Simulation summary

Task: estimate the PET-MAD-S 1.6+D3(BJ) (machine-learned potential) result for K2ScTlF6 in R3.
Answer: volume 18 Å3/atom

Q: What does HSEsol give for AlRbAsH in #186?
A: The volume is 23 Å3/atom.

Q: What does GGA-PBEsol give for Cd3CaO4 in Cmmm?
A: The volume is 13 Å3/atom.

Q: What does GGA-PBEsol give for Pt2Nb3Ti3 in #155?
A: The volume is 16 Å3/atom.

Q: What does r2SCAN meta-GGA give for ordered ScSe0.2S0.8 in #71 (uniaxial strain ε = -1% along [100])?
A: The volume is 18 Å3/atom.

Q: What does PET-OMat-S (machine-learned potential) give for SnIn2Cu5 in #139?
A: The volume is 16 Å3/atom.

Q: What does r2SCAN meta-GGA give for Al4Cu2Fe in #166?
A: The volume is 14 Å3/atom.

Q: What does GGA-PBEsol give for Ga5NPAs3 in #8 (4 GPa)?
A: The volume is 19 Å3/atom.

Task: estimate the GGA-PBEsol result for Sn2Mo15Se19 in #167 (-3% isotropic strain within the (0001) plane).
Answer: volume 21 Å3/atom

Q: What does GGA-PBEsol give for AgPtF6 in #148 (uniaxial strain ε = +3% along [1-100])?
A: The volume is 14 Å3/atom.

Task: estimate the GFN1-xTB (tight binding) result for titanium triselenide in #63 (-2.4% isotropic strain within the (010) plane).
Answer: volume 18 Å3/atom

Q: What does MACE-MPA-0 (machine-learned potential) give for In2Ga5Bi7 in R3m?
A: The volume is 34 Å3/atom.

Task: estimate the r2SCAN meta-GGA result for ordered Cs0.5Na0.5Br in #129 (-0.75% isotropic strain within the (001) plane).
Answer: volume 38 Å3/atom

Q: What does TM give for CuRhLa2B2N2 in #115?
A: The volume is 14 Å3/atom.

Task: estimate the r2SCAN meta-GGA result for Ag4TiMg in #65.
Answer: volume 17 Å3/atom

Q: What does PET-OMat-S (machine-learned potential) give for AuSc2 in #139?
A: The volume is 22 Å3/atom.

Task: estimate the GGA-PBEsol result for SnZnTi6 in #123 (uniaxial strain ε = -3% along [001]).
Answer: volume 16 Å3/atom

Task: estimate the GGA-PBEsol result for MgZnSSe in P2/m.
Answer: volume 18 Å3/atom

Q: What does rev-vdW-DF2 give for HgO in P3221 (-1% uniaxial strain along [11-20])?
A: The volume is 17 Å3/atom.
In the lab, unstrained HgO (Imm2) shows a volume of 16.13 Å³/atom (diffraction).

Task: estimate the r2SCAN meta-GGA result for Ag3CuBa2O4 in #12 (+2.4% isotropic strain within the (001) plane).
Answer: volume 18 Å3/atom

Task: estimate the GGA-PBEsol result for CuCoTi4 in #123 (-0.5% isotropic strain within the (110) plane).
Answer: volume 14 Å3/atom

Q: What does r2SCAN meta-GGA give for chalcopyrite AISe in #122?
A: The volume is 28 Å3/atom.
Experimentally, it has a volume of 27.00 Å³/atom (diffraction).

Q: What does PET-OMat-S (machine-learned potential) give for Gd2CN2O2 in #164 (+1.5% isotropic strain within the (0001) plane)?
A: The volume is 15 Å3/atom.

Q: What does GGA-PBEsol give for SnHfCa2PN3 in #6?
A: The volume is 15 Å3/atom.